DFT-r2SCAN predicts that Heusler TmNi2Sn (remark: 4f moments left out) has a magnetic moment of 0.00 μB per atom.
DFT-r2SCAN predicts that K3 Sb7 (space group #186) has a density of 3.00 g/cm³, an energy above competing phases of 33 meV/atom and a cohesive energy of 2.37 eV/atom.
r2SCAN+U gives Cl3 Cr1 K1 (space group #15) a volume of 24.7 Å³ per atom.
r2SCAN+rVV10 gives Bi1 Ca1 I1 O2 (space group #107) a density of 6.44 g/cm³, an energy above competing phases of 11 meV/atom and a cohesive energy of 4.42 eV/atom.
r2SCAN+rVV10 gives β-RbCuC2 a bulk modulus of 35 GPa.
DFT-r2SCAN predicts that Ti1 Zn1 (space group #123) has a volume of 15.3 Å³ per atom.
DFT-r2SCAN gives Ag2 Nb1 O6 Ru1 (space group #148) a volume of 13.1 Å³ per atom.
r2SCAN+U+rVV10 predicts that Ag1 Cl6 Cs2 Mn1 (space group #225) has a volume of 26.3 Å³ per atom.
r2SCAN+U predicts that Cl6 Cu1 Ti1 (space group #4) has a volume of 30.3 Å³ per atom.
DFT-r2SCAN predicts that Ag1 Cd1 (space group #198) (spin polarization neglected) has a volume of 19.3 Å³ per atom. In the lab, Ag1 Cd1 (Pm-3m) shows a volume of 18.46 Å³/atom (diffraction).
r2SCAN+U gives sodium manganese trifluoride (space group #221) a magnetic moment of 0.00 μB per atom.
DFT-r2SCAN predicts that Ga2 La1 Rh2 (space group #129) has a density of 8.54 g/cm³, a cohesive energy of 4.99 eV/atom and a states at Fermi level of 0.46 per eV per atom.
r2SCAN+rVV10 predicts that defect stannite cadmium indium telluride has a magnetic moment of 0.00 μB per atom.
DFT-HSE06 predicts that gallium monoiodide (space group #225) has a calculated band gap of 1.93 eV.
rev-vdW-DF2 predicts that Ge1 I6 Pt1 (space group #148) has a formation energy of -0.17 eV per atom.
DFT-HSE06 predicts that yttrium oxyhydroxide (space group #31) has a calculated band gap of 6.44 eV.
DFT-r2SCAN predicts that ZrNiBe (space group Pnma) has a density of 6.50 g/cm³, an energy above competing phases of 13 meV/atom, a cohesive energy of 5.10 eV/atom and a states at Fermi level of 0.65 per eV per atom.
DFT-r2SCAN gives O6 Re2 Sn1 (space group #12) a magnetic moment of 0.00 μB per atom.
DFT-HSE06 predicts that Cl1 I2 Rh1 (space group #12) has a calculated band gap of 1.82 eV.
DFT-r2SCAN predicts that NiFeSnS4 (space group P2/m) has a formation energy of -0.44 eV per atom.
r2SCAN+rVV10 predicts that Ti2ClF5 (space group C2/m) has a volume of 15.6 Å³ per atom.
DFT-r2SCAN gives GdSn5P4 (space group R-3m) a density of 5.96 g/cm³, a cohesive energy of 3.65 eV/atom and a states at Fermi level of 0.32 per eV per atom.
r2SCAN+U predicts that lead manganese tungstate (space group #225) has a calculated band gap of 1.69 eV.
r2SCAN+U+rVV10 gives Cl5 Mn2 (space group #15) a volume of 22.2 Å³ per atom.
DFT-r2SCAN gives H4 N2 Na4 (space group #1) a magnetic moment of 0.00 μB per atom.
r2SCAN+D3 gives Mg(OH)2·H2O (space group #9) a formation energy of -1.56 eV per atom.
DFT-r2SCAN predicts that Br5 Cs1 La2 (space group #140) has a density of 4.86 g/cm³, an energy above competing phases of 38 meV/atom and a cohesive energy of 3.95 eV/atom.
DFT-r2SCAN predicts that Cd1 Cs1 Tl3 (space group #119) has a density of 8.06 g/cm³, an energy above competing phases of 52 meV/atom, a cohesive energy of 1.68 eV/atom and a states at Fermi level of 0.58 per eV per atom.
DFT-PBE gives Br1 Cl3 Nd4 O4 (space group #99) (remark: 4f moments left out) a magnetic moment of 0.00 μB per atom.
DFT-PBE predicts that Ba1 Cu1 Sc1 Se3 (space group #63) has a calculated least direct gap of 0.87 eV.
DFT-r2SCAN predicts that cadmium silicon phosphide chalcopyrite has a density of 3.96 g/cm³, an energy above competing phases of -114 meV/atom and a cohesive energy of 3.42 eV/atom. When it is measured, the density is 4 g/cm³ (chalcopyrite).
DFT-r2SCAN predicts that NaCaIr (space group F-43m) has a density of 5.68 g/cm³, a cohesive energy of 3.15 eV/atom and a states at Fermi level of 0.065 per eV per atom.